{"compound": "Ti2Ag(101)", "space_group": "I4/mmm", "system": "11.4 Å slab", "method": "PBE", "workfunction [eV]": 3.44}
{"compound": "hafnium germanate (HfGeO4)", "space_group": "Cmmm", "system": "(100)-oriented surface, 13.0 Å slab", "method": "HSE06@PBE", "E_vac − E_VBM [eV]": 9.23}
{"compound": "Si6Ge3CSn2", "space_group": "P1", "system": "neutral C on the Ge site (C_Ge) (next to 1 C), 36-atom supercell, referenced to the pure elements", "method": "r2SCAN", "remark": "doubtful: it includes the strain energy of another functional's geometry", "ΔE_f [eV]": 2.62}
{"compound": "CdSnAsP", "space_group": "I2_12_12_1", "method": "PBE", "avg. distance from P to its 4 NNs [Å]": 2.586}
{"compound": "TaWS4", "system": "freestanding sheet", "method": "LDA+SOC", "workfunction [eV]": 6.10}
{"compound": "Si3Ge5", "space_group": "P-43m", "method": "PET-OMat-S (machine-learned potential)", "isotropic shear modulus μ (Hill approximation) [GPa]": 50.64, "modulus of elasticity (Hill average) [GPa]": 122.0, "ΔE_mix vs. Fd-3m Ge and Fd-3m Si [meV/atom]": 22.01, "Hill-averaged Poisson ratio": 0.204, "H_V (empirical estimate) [GPa]": 7.647, "polycrystalline longitudinal sound velocity [km s⁻¹]": 5.732}
{"compound": "Mo6IrPt", "space_group": "Pm-3", "method": "PBEsol", "mean density of states in a window of roughly ±0.4 eV centred on E_F [states/eV per atom]": 1.058}
{"compound": "Zr2Ni2In", "space_group": "P4/mbm", "method": "PBEsol", "a-axis length [Å]": 7.117, "length of lattice vector c [Å]": 3.302, "theoretical density [g/cc]": 8.233, "average nearest-neighbor distance [Å]": 2.630, "shortest interatomic contact [Å]": 2.509}
{"compound": "Zn6Te2SSe3", "space_group": "C2", "method": "PBEsol", "theoretical density [g/cc]": 5.380, "average nearest-neighbor distance [Å]": 2.424, "a-axis length [Å]": 12.81, "unit-cell edge length b [Å]": 5.729, "length of lattice vector c [Å]": 8.120, "cell angle beta (conventional cell) [deg]": 108.4}
{"compound": "HfSnSe4", "space_group": "P-3m1", "system": "substitutional Cl impurity at the Se site (Cl_Se) (next to 3 Hf), 1/16 substitution", "method": "HSE06", "remark": "doubtful", "net spin magnetic moment per cell [μ_B]": 0.500, "largest single-site spin moment (m_max) [μ_B]": 0.064}
{"compound": "ScInN2", "space_group": "P4/mmm", "system": "substitutional Al impurity at the Sc site (Al_Sc), 1/8 substitution", "method": "PBE", "calculated widest band gap in the vicinity of the Fermi level [eV]": 0.554, "calculated HOMO-LUMO gap [eV]": 0.554}
{"compound": "Ta3W4Mo", "space_group": "Pmm2", "system": "substitutional Nb impurity at the Ta site (Nb_Ta) (12-fold site), 8.33% Nb substitution", "method": "PBEsol", "mean density of states in a window of roughly ±0.4 eV centred on E_F [states/eV per atom]": 0.769}
{"compound": "dilithium telluride (Li2Te)", "system": "slab model of the (111) surface, slab thickness of about 11 Å", "method": "LDA", "electron affinity χ [eV]": 1.89}
{"compound": "LaMnSi2", "space_group": "Cmcm", "system": "(001) surface, 4.0 Å film", "method": "r²SCAN+rVV10", "remark": "doubtful: it includes the strain energy of another functional's geometry", "surface energy per unit area [J m-2]": 1.45}
{"compound": "Pt5Au3", "space_group": "I4/mmm", "method": "PET-OMAD-S (machine-learned potential)", "isotropic shear modulus μ (Hill approximation) [GPa]": 39.20, "modulus of elasticity (Hill average) [GPa]": 111.3, "highest Gamma-point phonon wavenumber of the calculated cell [cm-1]": 189.6, "ΔE_mix vs. Fm-3m Pt and Fm-3m Au [meV/atom]": 60.58, "Hill-averaged Poisson ratio": 0.420, "polycrystalline longitudinal sound velocity [km s⁻¹]": 3.696}
{"compound": "BiSb3S4Te2", "system": "sheet", "method": "PBE", "average nearest-neighbor distance [Å]": 2.705, "thickness excluding van der Waals radii [Å]": 7.145, "a-axis length [Å]": 4.062, "unit-cell edge length b [Å]": 7.162, "avg. distance from S to its 3 NNs [Å]": 2.738}
{"compound": "GeSb2Se4", "space_group": "R3m", "system": "sheet, 1 layer", "method": "HSE03", "remark": "doubtful: the step to a band edge, which was taken from another method's bands, may not hold here", "calculated E_g [eV]": 0.22}
{"compound": "ZrSSe", "space_group": "R3m", "system": "freestanding sheet, 1L", "method": "LDA", "calculated direct gap E_g,dir [eV]": 1.059}
{"compound": "GST225 (Ge2Sb2Te5)", "space_group": "Cm", "method": "PBE", "a-axis length [Å]": 13.64, "unit-cell edge length b [Å]": 6.104, "length of lattice vector c [Å]": 9.627}
{"compound": "SiGeO4(100)", "space_group": "P2_1", "system": "4.4 Å slab", "method": "SevenNet-0 (machine-learned potential)", "surface energy per unit area [J m-2]": 0.44}
{"compound": "fluorite-type strontium dichloride", "method": "PBEsol", "cell volume per atom [Å³/atom]": 27.5, "observed": "volume 28.23 Å³/atom (diffraction)"}
{"compound": "C11b Hf2Cu(100)", "system": "7.8 Å slab", "method": "PBEsol", "surface energy per unit area [J m-2]": 2.28}
{"compound": "MoSeTe", "space_group": "Pm", "method": "LDA", "formation enthalpy [eV per atom]": -0.37}
{"compound": "MgZn3S2Se2", "space_group": "Amm2", "method": "HSE06@PBE", "calculated widest band gap in the vicinity of the Fermi level [eV]": 2.820, "calculated HOMO-LUMO gap [eV]": 2.820}
{"compound": "GeSiCSn", "space_group": "R3m", "method": "PET-OMAD-S (machine-learned potential)", "cell volume per atom [Å³/atom]": 18.3}
{"compound": "IrRh5", "system": "slab model of the (100) surface, t_film ≈ 13 Å, surface ∥ parent {111}_cubic", "method": "PBE", "workfunction [eV]": 5.09}
{"compound": "Ni2GeSi", "space_group": "Pmm2", "method": "r2SCAN", "cell volume per atom [Å³/atom]": 12.2}
{"compound": "Ge2PbC3", "space_group": "P3m1", "system": "neutral interstitial Cu (Cu_i), supercell size: 24 atoms", "method": "TPSS", "mean density of states in a window of roughly ±0.4 eV centred on E_F [states/eV per atom]": 0.218}
{"compound": "WMo2VS8", "space_group": "Imm2", "method": "PBE+D3(BJ)", "a-axis length [Å]": 3.149, "unit-cell edge length b [Å]": 23.80, "length of lattice vector c [Å]": 5.460}
{"compound": "rock-salt lanthanum monosulphide", "method": "PBEsol", "mean density of states in a window of roughly ±0.2 eV centred on E_F [states/eV per atom]": 0.547, "⟨v_F⟩ [10⁵ m/s]": 7.217}
{"compound": "WMoSeTe2S", "space_group": "P3m1", "method": "GW (G0W0@PBE)", "remark": "doubtful", "calculated E_g [eV]": 0.96}
{"compound": "Ga4Te3Se", "space_group": "P-3m1", "system": "substitutional Bi impurity at the Te site (Bi_Te) (site 3 of 3), 1/18 substitution", "method": "PBE+D3(BJ)", "substitutional energy [eV]": 1.25}